Simulation summary

* rhombohedral intermetallic Ta2Fe3Ni in R-3m: r2SCAN calculated band-gap energy 0.00 eV
* rhombohedral SiGe4 in R3m: HSE06 calculated band-gap energy 1.00 eV; vs experiment: Ge0.8Si0.2 (diamond, random alloy, Fd-3m): band gap = 0.85 eV (300 K)
* Rb2CaZnF6 in Fm-3m: r2SCAN+D3(BJ) wavenumber of the lowest-lying optical phonon at the Brillouin zone centre (negative if imaginary) 73.75 cm^-1, ε∞ (isotropic average) 2.222, n_avg (long-wavelength limit, mean over directions) 1.491, birefringence (ne − no) 0.000
* MgZn3S2Te2 in C2, +1.6% uniaxial strain along [100]: r2SCAN calculated minimum direct band gap 2.224 eV
* Ta2Mo4C3N3 in P3m1: rMS-RPBEl DOS within ~0.4 eV of EF 0.386 states/eV per atom
* tetragonal intermetallic IrCu2Ga in P4/mmm: PBEsol volume 12.7 Å³ per atom
* monoclinic NaHClBr in Cm, -0.75% biaxial strain in the (100) plane: r2SCAN (remark: without LO-TO splitting) highest-frequency Γ mode without LO–TO splitting 1347 cm^-1
* trigonal CdHg2STe2 in P3m1: PBEsol enthalpy of formation -0.25 eV atom⁻¹
* CuAgIn2S4 in I-4: HSE06 ρ 4.755 g/cm^3, average distance from each atom to its closest neighbor 2.413 Å, lattice parameter along the a axis 5.708 Å, length of lattice vector c 11.35 Å, mean separation ⟨d⟩ between copper and its 4 closest neighbors 2.357 Å, mean separation ⟨d⟩ between silver and its 4 closest neighbors 2.558 Å
* InSn3C3N in Pm: TASK me* 0.11 m_0
* trigonal platinum ditelluride (PtTe2) in P-3m1: LDA volume 23.8 Å³ per atom; vs experiment: volume = 24.43 Å³/atom (diffraction)
* cubic sodium yttrium osmium hydride (NaYOsH6) in F-43m: PBEsol+D3(BJ) incompressibility 79 GPa
* monoclinic gold thallium bromide (AuTlBr4) in C2/m, -2.25% biaxial strain in the (010) plane, other dimensions held: r2SCAN+rVV10 average distance from each atom to its closest neighbor 2.597 Å, shortest bond length from Au to its first coordination sphere 2.449 Å, maximum distance from Au to its first-shell neighbors 2.449 Å
* cubic cesium sodium gallium hydride (Cs2NaGaH6) in Fm-3m, on the lattice of Cs2NaInH6: r2SCAN+D3(BJ) static relative permittivity 13.4
* tetragonal HZO (HfZrO4) in I41/a: PBEsol modulus of rigidity (Hill average) 76.13 GPa, Young's modulus E in the Hill approximation 202.5 GPa, highest Γ-point phonon frequency of the simulation cell 699.7 cm^-1, excess enthalpy over a mechanical mixture of P42/nmc HfO2 and P42/nmc ZrO2 0.761 meV per atom, Voigt-Reuss-Hill Poisson ratio ν_VRH 0.330, longitudinal sound speed in the polycrystalline material 5.960 km s⁻¹
* orthorhombic intermetallic Ir2Ru in Immm: PBEsol (remark: without LO-TO splitting) highest-frequency Γ mode without LO–TO splitting 179 cm^-1